Simulation summary

- NiCl<sub>2</sub>, sheet, isotropic in-plane strain of +2.4%: r²SCAN total magnetic moment per atom 0.67 Bohr magnetons per atom
- Co3Pt (Pm-3m), at 20 GPa: LDA total magnetic moment per atom 1.19 Bohr magnetons per atom
- TiTaAg2 (P4/mmm): GGA-PBE total magnetic moment per atom 0.19 Bohr magnetons per atom
- magnetite (Fe<sub>3</sub>O<sub>4</sub>) (No. 227): GGA-PBE (remark: not the ground state) total magnetic moment per atom 1.96 Bohr magnetons per atom [expt.: saturation moment per atom 0.586 μB (inverse spinel, low temperature)]
- orthorhombic Fe<sub>2</sub>PtPd (No. 65), 6 GPa: LDA (VWN) total magnetic moment per atom 1.56 Bohr magnetons per atom
- cubic NiPt<sub>2</sub> (No. 225): GGA-PBEsol total magnetic moment per atom 0.54 Bohr magnetons per atom
- tetragonal HfMnP (No. 129): AM05 total magnetic moment per atom 0.59 Bohr magnetons per atom [expt.: HfMnP (orthorhombic TiNiSi-type, Pnma): saturation moment per atom 0.6667 μB (2 K, magnetometry)]
- calcite-type manganese carbonate, uniaxial [11-20] strain of +1%, laterally clamped: PBE+U total magnetic moment per atom 0.00 Bohr magnetons per atom
- Heusler MnRh<sub>2</sub>Sn: GGA-PBEsol total magnetic moment per atom 1.17 Bohr magnetons per atom [expt.: saturation moment per atom 0.775 μB (L21, spontaneous magnetisation at 4.2 or 5 K)]
- L21 Co<sub>2</sub>MnSb: WC total magnetic moment per atom 1.49 Bohr magnetons per atom
- hexagonal Sr<sub>3</sub>Co<sub>2</sub>MoO<sub>9</sub> (No. 194): PBE+U total magnetic moment per atom 0.00 Bohr magnetons per atom
- NdLaBr<sub>4</sub>, sheet: HSEsol total magnetic moment per atom 0.74 Bohr magnetons per atom